Calculated properties

Calculations on V4Pd4AgAu3 (C2) (+1% biaxial strain in the (001) plane) with MACE-MPA-0 (machine-learned potential) yield an energy relative to the unstrained cell of 1.164 meV/atom and a mean in-plane stress, positive in tension of 1.174 GPa.

With r²SCAN, we obtain for La9Co2NiBi3 (P-3m1) (+2.4% uniaxial strain along [1-100], other dimensions held) an energy relative to the unstrained cell of -0.292 meV/atom and a uniaxial stress, positive in tension of 0.544 GPa.

With SOGGA11, we obtain for D019 Ti$_{3}$In (+1% biaxial strain in the (0001) plane, other dimensions held) a density of states within about 0.2 eV of the Fermi level of 1.084 states/eV per atom, an energy relative to the unstrained cell of 1.594 meV/atom and a mean in-plane stress, positive in tension of 2.189 GPa.

With r²SCAN, we obtain for Fe$_{2}$Pt$_{2}$PdMn$_{2}$Ni (C2/m, #12) a longitudinal speed of sound in a polycrystal of 4.845 km/s, a transverse speed of sound in a polycrystal of 2.474 km/s and an elastic Debye temperature of 343.0 K.

With PBEsol, we obtain for tin telluride (P6$_{3}$/mmc, #194) an elastic constant C13 of 40.70 GPa, an elastic constant C33 of 86.82 GPa, an elastic constant C44 of 37.29 GPa, a Poisson's ratio (Hill average) of 0.301, a longitudinal speed of sound in a polycrystal of 3.344 km/s and a transverse speed of sound in a polycrystal of 1.784 km/s. When SnTe (Fm-3m) is measured, the Poisson's ratio is 0.267 (isotropic average of measured elastic constants), the longitudinal speed of sound is 3.23 km/s (298 K) and the transverse speed of sound is 1838 m/s, or 1.838 km/s.

With rVV10, we obtain for Zr$_{2}$Pt$_{2}$S$_{6}$TeSe (P1, #1) a formation energy of -0.95 eV per atom.

With PBEsol, we obtain for InGeSb (Cm) a bulk modulus of 57 GPa.

With PBEsol+SOC, we obtain for C$_{10}$H$_{12}$Br$_{2}$CuN$_{4}$O$_{2}$ (P-1, #2) (at 4 GPa) a largest spin moment on one atom of 0.451 μB and a largest orbital moment on one atom, in size of 0.012 μB.

Calculations on tin selenide (F-43m, #216) with r²SCAN yield a formation energy of -0.11 eV per atom. In the lab, SnSe (Pnma) shows a formation enthalpy of -21.5 kcal/mol, or -0.466 eV/atom (298 K).

With r²SCAN, we obtain for MgCdGe$_{2}$O$_{4}$ (Pmm2, #25) a computed band gap of 0.66 eV.

Calculations on Sr2Cd2As3 (C2/m) with r²SCAN yield a density of 5.582 g/cm³, a mean distance to the nearest neighbour of 2.811 Å, a lattice constant a of 16.60 Å, a lattice constant b of 4.477 Å, a lattice constant c of 12.42 Å and a β of the conventional cell of 126.4 °.

With PBEsol, we obtain for V$_{2}$Ni$_{3}$ (I4/mmm, #139) a formation energy of -0.18 eV per atom.